At the PET-OMAD-S (machine-learned potential) level, chalcopyrite CuGaTe2 shows a min. optical phonon freq. at Γ (imag. as negative) of 50.02 cm-1.
At the SevenNet-0 (machine-learned potential) level, Y4ZnAs4O (P-43m) shows a min. optical phonon freq. at Γ (imag. as negative) of 59.72 cm-1.
At the rigid-ion Morse (force field) level, ZrGeSi2O8 (I-4, tetragonal) shows a min. optical phonon freq. at Γ (imag. as negative) of -63.43 cm-1.
According to DFT-PBEsol, Ca3Ag3PSb2 (P-6, hexagonal) has a min. optical phonon freq. at Γ (imag. as negative) of 63.16 cm-1.
At the PET-MAD-S 1.6 (machine-learned potential) level, ZnSn4SeTe4 (I4mm, tetragonal) shows a min. optical phonon freq. at Γ (imag. as negative) of -92.89 cm-1.
Experiment gives unstrained AgCl (Fm-3m) an electronic permittivity of 4 and a refractive index of 1.98 (approximate, over main infrared transmission range). According to DFT (LDA), rock-salt AgCl (Fm-3m) (+2% biaxial strain in the (001) plane) has a min. optical phonon freq. at Γ (imag. as negative) of 101.2 cm-1, a relative permittivity εr (electronic contribution, averaged over directions) of 5.693, a polarization-averaged long-wavelength refractive index of 2.386 and a ne − no of 0.067.
At the DFT-PBEsol level, a sheet of SnO (+1.6% biaxial strain in its plane) shows a min. optical phonon freq. at Γ (imag. as negative) of 94.01 cm-1.
According to PET-OMat-S (machine-learned potential), Fe3CoAu2 (P3m1, trigonal) has a min. optical phonon freq. at Γ (imag. as negative) of -43.61 cm-1.
At the DFT-PBEsol level, WGeSi (I4mm) shows a min. optical phonon freq. at Γ (imag. as negative) of 186.4 cm-1.
According to rVV10, 2H-WTe2 (P63/mmc) (+1.5% uniaxial strain along [1-100]) has a min. optical phonon freq. at Γ (imag. as negative) of 20.62 cm-1.
According to PET-OMat-S (machine-learned potential), antiferrodistortive SrTiO3 (ε = +2% along [001], all other strain components zero) has a min. optical phonon freq. at Γ (imag. as negative) of -224.9 cm-1.
At the DFT (LDA) level, hexagonal Ag2O (+4.5% biaxial (0001) strain at constant perpendicular cell length) shows a min. optical phonon freq. at Γ (imag. as negative) of 116.4 cm-1.
According to PBE+D3, ordered InP0.5As0.5 (P-4m2, tetragonal) (biaxial ε∥ = +2.4%, (001) plane) has a min. optical phonon freq. at Γ (imag. as negative) of 57.20 cm-1.
According to DFT (LDA), rock salt NbC (biaxial ε∥ = -1.6%, (001) plane) has a min. optical phonon freq. at Γ (imag. as negative) of 526.9 cm-1.
According to DFT-PBE, Zn3S2Te (I-4m2) (-4.5% biaxial strain in the (001) plane, other dimensions held) has a min. optical phonon freq. at Γ (imag. as negative) of 50.79 cm-1.
According to MACE-MPA-0 (machine-learned potential), Bi2TiAlO6 (R3) has a min. optical phonon freq. at Γ (imag. as negative) of 72.39 cm-1.
At the CHGNet 0.3.0 (machine-learned potential) level, GaAlAsSb (P3m1) (at 1 GPa) shows a min. optical phonon freq. at Γ (imag. as negative) of 37.65 cm-1.
According to DFT-PBE, Cs2PdAs2 (Cmcm, orthorhombic) has a min. optical phonon freq. at Γ (imag. as negative) of 31.08 cm-1.
According to DFT (LDA), K4CdP2 (R-3m, rhombohedral) has a min. optical phonon freq. at Γ (imag. as negative) of 51.98 cm-1.
At the PET-MAD-S 1.6+D3(BJ) (machine-learned potential) level, BiSbSeTe2 (R3m, rhombohedral) shows a min. optical phonon freq. at Γ (imag. as negative) of 40.19 cm-1.
At the DFT-PBE level, GeSi5N8 (Pm) (-1.5% uniaxial strain along [010]) shows a min. optical phonon freq. at Γ (imag. as negative) of 154.6 cm-1.
At the PET-OMat-S (machine-learned potential) level, LuSc4N5 (I4/m, tetragonal) shows a min. optical phonon freq. at Γ (imag. as negative) of 181.4 cm-1.
According to MACE-MPA-0 (machine-learned potential), Li2Ga2SeTe3 (Fmm2) has a min. optical phonon freq. at Γ (imag. as negative) of -126.2 cm-1.
At the DFT-PBE level, CuHfN2 (P3m1, trigonal) shows a min. optical phonon freq. at Γ (imag. as negative) of 83.01 cm-1.